compound  space group  case  theory  remark  workfunction [eV]  observed
TiSnS2Se2  -  Bi substituting for Sn in a sheet, 16.7% Bi  GGA-PBEsol  doubtful  5.68  -
PdTa₂Se₆  C2/m, no. 12  two-dimensional (2D) nanosheet, layer count 1  r²SCAN+D3(BJ)  -  5.16  -
TiSi2-type titanium digermanide  -  (010) slab, 10.7-Å-thick slab  SCAN  -  4.70  -
aluminum  -  (311) slab, 6.1-Å-thick slab  r²SCAN+D3(BJ)  -  4.27  Al (fcc, Fm-3m): work function = 4.08 eV
TiTa₂C₃  Immm, no. 71  (001) slab, 18.8-Å-thick slab  GGA-PBE  -  4.03  -
Co₂Sb  P4/nmm, no. 129  (100) slab, 5.6-Å-thick slab  LDA  -  4.57  -
TaVC  P3m1  (11-20) surface, 4.5 Å film  PW91  -  3.75  -
Bi₂MnCa  P4/nmm, no. 129  (100) slab, 9.0-Å-thick slab  r²SCAN  not the ground state; doubtful  3.69  -
hcp lutetium  -  (0001) slab, 13.4-Å-thick slab  GGA-PBEsol  -  3.41  Lu (P63/mmc): work function = 3.3 eV (experimental value quoted from Michaelson's 1977 compilation)
CsCl-type NiAl  -  (110) slab, 22.5-Å-thick slab  LDA  -  4.81  work function = 4.81 eV (CsCl structure (B2), (110) face, photoemission low-energy cutoff)
ZrHfC  Pmn2₁, no. 31  (100) slab, 10.0-Å-thick slab  LDA  -  3.36  -
In₂Ga₃Sb₅  R3m, no. 160  (112̄0) slab, 6.7-Å-thick slab  GGA-PBEsol  -  4.60  -
graphite (C)  P63/mmc  sheet, 2 layers  LDA  -  4.63  C (graphene monolayer, P63/mmc): work function = 4.4 eV (monolayer, UPS)
indium bismuthide  P4/nmm, no. 129  (100) slab, 7.5-Å-thick slab  WC  -  4.08  -
PdPtSi₂  Pmn2₁, no. 31  (100) slab, 5.3-Å-thick slab  GGA-PBEsol  -  4.75  -
WHfO₄  Pmmm, no. 47  (010) slab, 10.3-Å-thick slab  r²SCAN  -  3.07  -